First-principles data

| Crystal | Space group | Case | Functional | Remark | Total magnetic moment per atom [μB/atom] | experimental value |
|---|---|---|---|---|---|---|
| MnCo3 | Pm-3m | - | OFR2 | - | 1.7 | Co0.75Mn0.25 (alloy, Fm-3m): saturation moment per atom 0.5 μB (magnetisation) |
| SrIrRhO6 | P312 | - | LDA | - | 0.0 | - |
| MnInGaTe4 | I-4 | - | HSE06 | not the ground state | 0.7 | - |
| CaCrMnP2 | I-4m2 | biaxial ε∥ = +1.5%, (100) plane | PBEsol | - | 0.6 | - |
| Ti3CuZn2 | P4/mmm | - | r²SCAN | doubtful | 0.5 | - |
| Ba2MoZnN | P4/mmm | - | BEEF-vdW | - | 0.3 | - |
| NbTiMn4 | F-43m | - | mBEEF | doubtful | 0.9 | - |
| GdSnAl3 | I4mm | - | PBEsol | - | 1.4 | - |
| Fe3MnB2 | Fmm2 | - | HISS | - | 2.0 | - |
| alpha-Sr2VO4 | I4/mmm | biaxial ε∥ = +3%, (001) plane | LDA | - | 0.1 | - |
| antiperovskite Co3InN | - | - | r²SCAN | - | 0.6 | - |
| FeRhF6 | R-3 | - | r²SCAN-L | - | 0.6 | - |
| Hf2CrN | P63/mmc | - | PBEsol | not the ground state | 0.5 | - |
| Eu3MgSe2Te2 | R3m | - | MS-B86bl | - | 2.6 | - |
| CoAlGe | P4/nmm | under biaxial strain of +2% in the (110) plane, other dimensions fixed | HSE06 | - | 0.3 | - |
| Heusler MnRh2Sn | Fm-3m | - | HSE12 | - | 1.3 | saturation moment per atom 0.775 μB (L2_1) |
| TiMn2Ga | Fm-3m | same cell size and shape as WMn2Ga | OFR2 | doubtful | 0.7 | - |
| Ba3FeBi2O9 | P-3m1 | at 1.5 GPa | HSE06 | - | 0.3 | - |
| Ca3Fe2CuO6 | C2/m | - | MS-B86bl | - | 0.6 | - |
| Ca2Rh3Co | R-3m | - | MGGAC | - | 0.3 | - |
| TiFeB2 | Amm2 | - | HSE06 | - | 0.6 | - |
| antiperovskite Co3MgC | Pm-3m | - | PBEsol+SOC | - | 0.2 | - |
| Mn2As (dimanganese arsenide) | P4/nmm | - | PBEsol+SOC | - | 2.0 | - |
| CaFeO2 | P4/mmm | - | r²SCAN+SOC | - | 0.9 | - |